delafossite PdCoO2 [R-3m, #166], +1% uniaxial strain along [0001] / r2SCAN meta-GGA / DOS within ~0.2 eV of E_F: 0.128 states/eV per atom / energy relative to the unstrained structure: 1.609 meV atom⁻¹ / axial stress under uniaxial loading (tensile positive): 5.049 GPa
PtPd2Au [P4/mmm], +2% biaxial strain in the (001) plane / DFT-LDA / DOS within ~0.2 eV of E_F: 1.421 states/eV per atom / avg. Fermi velocity v_F: 2.825 10⁵ m/s / mean in-plane normal stress in the tension-positive convention: 2.829 GPa
orthorhombic Ag3TeSe4 [Cmmm, #65], +1% uniaxial strain along [001] / r2SCAN meta-GGA / cell parameter a: 7.893 angstrom / cell length b: 8.009 angstrom / c lattice constant: 5.595 angstrom / density: 7.203 g cm⁻³ / average distance from each atom to its closest neighbor: 2.791 angstrom / smallest first-neighbour distance of tellurium: 2.798 angstrom
orthorhombic BaSn2 [Pnma, #62] / N12 (remark: doubtful: the gap is so narrow that the bands may be crossed or inverted) / calculated energy gap: 0.08 eV
Sr4CuAuAs2 [P4/mmm] / mBJ / hole eff. mass (directional harmonic avg.): 0.139 m_0
Sc3TiO [Pm-3m], on the lattice of Sc3SnO / DFT-LDA (remark: doubtful: differences from other cells or methods may come from unequal k-meshes, smearings or other settings) / maximum local spin moment: 0.000 μB
rhombohedral Ag2TeCl6 [R3, #146], R3 order with 33% unlike pairs / PET-OMAD-S+D3(BJ) (machine-learned potential) / ω_max(Γ) of the simulation cell: 307.9 cm⁻¹
Ti3AlN [Pm-3m] / GGA-PBEsol / cell volume per atom: 13.6 Å³ per atom
orthorhombic CuPt2NiAl4 [Cmmm, #65] / r2SCAN meta-GGA / cell parameter a: 6.062 angstrom / cell length b: 11.74 angstrom / c lattice constant: 3.007 angstrom / density: 9.629 g cm⁻³ / average distance from each atom to its closest neighbor: 2.552 angstrom
rhombohedral Ge3Si4C3 [R3m, #160] / rMS-RPBEl / DOS within ~0.2 eV of E_F: 0.131 states/eV per atom
rhombohedral In6O [R-3m, #166] / GGA-PBEsol / DOS within ~0.4 eV of E_F: 0.396 states/eV per atom
rhombohedral MgZnAl4Se8 [R3m, #160] / r2SCAN meta-GGA / calculated energy gap: 1.39 eV
monoclinic KFeSe2 [C2/c, #15], -0.75% biaxial strain in the (001) plane / GGA-PBEsol / cell volume per atom: 25.3 Å³ per atom
YNi2Ga [P63/mmc] / HSE06 hybrid DFT (remark: doubtful: it includes the strain energy of another functional's geometry) / E_f: -0.61 eV atom⁻¹
RuSe4 [C2/m] / r2SCAN+D3(BJ) / DOS within ~0.4 eV of E_F: 0.310 states/eV per atom
monoclinic ordered Zn0.5Mg0.5Se [Cm, #8], Cm order / PET-OMAD-S (machine-learned potential) / isotropic aggregate V_S: 2.082 km s⁻¹ / elastic-constant Debye temperature T_D: 240.7 K
cubic Hf6NiPt [Pm-3, #200] / GGA-PBEsol / DOS within ~0.2 eV of E_F: 1.136 states/eV per atom
triclinic SrCaTi4O10 [P1, #1] / r2SCAN meta-GGA (remark: doubtful) / hole eff. mass (directional harmonic avg.): 3.779 m_0
orthorhombic BaCaTi2O6 [Pmm2, #25], -1.2% biaxial strain in the (100) plane / evGW@r2SCAN / calculated energy gap: 4.78 eV
2H-TaS2 / HSE06+D3(BJ) / cell volume per atom: 18.4 Å³ per atom [experimental value: volume 19.18 Å³/atom (diffraction)]
tetragonal Cs2ScBr5 [P4/mmm, #123] / MS0 / E_f: -2.04 eV atom⁻¹
tetragonal Ta5Fe4Cu [P4/mmm, #123] / r2SCAN meta-GGA / magnetic moment: 0.41 Bohr magnetons per atom
tetragonal Pt4AgZn3 [I4/mmm, #139] / r2SCAN meta-GGA / density: 15.27 g cm⁻³ / average distance from each atom to its closest neighbor: 2.674 angstrom / cell parameter a: 4.032 angstrom / c lattice constant: 14.50 angstrom / average distance from the Ag site to its 12 nearest neighbors: 2.805 angstrom
L12 Fe3Ga [Pm-3m], spins parallel / r2SCAN meta-GGA / DOS within ~0.2 eV of E_F: 0.407 states/eV per atom / avg. Fermi velocity v_F: 3.325 10⁵ m/s / near-E_F spin polarization: -42.39 % / maximum local spin moment: 2.595 μB [experimental value: Fe3Ga (Fm-3m): ordered moment 2.5 μB (for Fe)]
rhombohedral Ge2MnTe4 [R-3m, #166] / DFT-LDA / magnetic moment: 0.43 Bohr magnetons per atom
triclinic C14H14N4O6 [P-1, #2], -1.5% uniaxial strain along [100] / rVV10 / lowest zone-centre optic mode frequency (negative when imaginary): 39.72 cm⁻¹
Ga3PAs2 [I-4m2] / SevenNet-0+D3(BJ) (machine-learned potential) / cell volume per atom: 21.9 Å³ per atom
triclinic C18H16N2O4 [P-1, #2], -2% biaxial strain in the (100) plane / r2SCAN meta-GGA (remark: doubtful) / hole eff. mass (directional harmonic avg.): 4.878 m_0
monoclinic NaGaP [C2/m, #12] / GGA-PBEsol (remark: without LO-TO splitting) / highest-frequency Γ mode without LO–TO splitting: 320 cm⁻¹
Ag2Cu5 [R-3m] / SevenNet-l3i5 (machine-learned potential) / cell volume per atom: 13.7 Å³ per atom
C10H4Cl2N4Te4 [P21/c] / HSE06+D3 / calculated energy gap: 1.63 eV
Mn2FeIn3 [P4/mmm] / r2SCAN meta-GGA / magnetic moment: 0.44 Bohr magnetons per atom